Formula; Symmetry; System; Functional; Remark; Result; measured
rhombohedral CdTe2Zn; R3m, No. 160; in the CdCrTe2 lattice; DFT (LDA); -; computed band gap E_g 0.61 eV; -
trigonal AlGa5N6; P3m1, No. 156; biaxially strained by -2.4% in the (0001) plane; GW (G₀W₀@PBE); -; computed direct band gap 3.509 eV; -
orthorhombic C3Hf2N2NbZr2; Imm2, No. 44; -; DFT-r2SCAN; -; density of electronic states g(E) within roughly 0.2 eV on either side of the Fermi level 0.263 states/eV per atom; -
trigonal Cu5O6Sn; P3m1, No. 156; -; MACE-MPA-0 (machine-learned potential); -; formation enthalpy -0.66 eV/atom; -
delta-AuSn; P63/mmc; -; PET-OMat-S (machine-learned potential); -; lowest optical phonon frequency at Γ (imaginary shown as negative) 43.26 cm⁻¹; -
rhombohedral GaMgO4Sc; R3m, No. 160; +3% axial strain in the [0001] direction; PET-OMat-S (machine-learned potential); -; mean atomic volume 11.8 Å^3/atom; -
hexagonal ReS2Te2V; P-6m2, No. 187; biaxially strained by -1.5% in the (0001) plane; rev-vdW-DF2; -; "density of electronic states g(E) within roughly 0.2 eV on either side of the Fermi level 0.661 states/eV per atom; elastic strain energy 4.818 meV atom⁻¹; average in-plane stress (tensile positive) -2.814 GPa"; -
orthorhombic O2Ti; Pnma, No. 62; biaxially strained by +4.5% in the (010) plane; Buckingham (force field); doubtful: it relaxed to a cell whose proportions differ from the given one's by over 8%; "elastic strain energy 44.49 meV atom⁻¹; average in-plane stress (tensile positive) 8.263 GPa"; -
Cu3PTe4; I-42m; -; DFT-r2SCAN; -; "a-axis lattice constant 5.927 angstrom; unit-cell edge length c 11.65 angstrom; mass per unit volume 5.938 g/cc; nearest-neighbor distance averaged over all atoms 2.541 angstrom; minimum first-shell distance around Te 2.530 angstrom; maximum distance from Te to its first-shell neighbors 2.582 angstrom"; -
TaNb2CN2; P3m1; -; MACE-MPA-0 (machine-learned potential); without LO-TO splitting; highest-frequency Γ mode without LO–TO splitting 530 cm⁻¹; -
LiIO3; P63; +1% biaxial strain in the (0001) plane; DFT-PBE; -; mean atomic volume 14.2 Å^3/atom; unstrained LiIO3 (P63): volume = 13.44 Å³/atom (diffraction)
orthorhombic HfSi2V; Pmmm, No. 47; -; PET-MAD-S 1.6 (machine-learned potential); -; formation enthalpy -0.29 eV/atom; -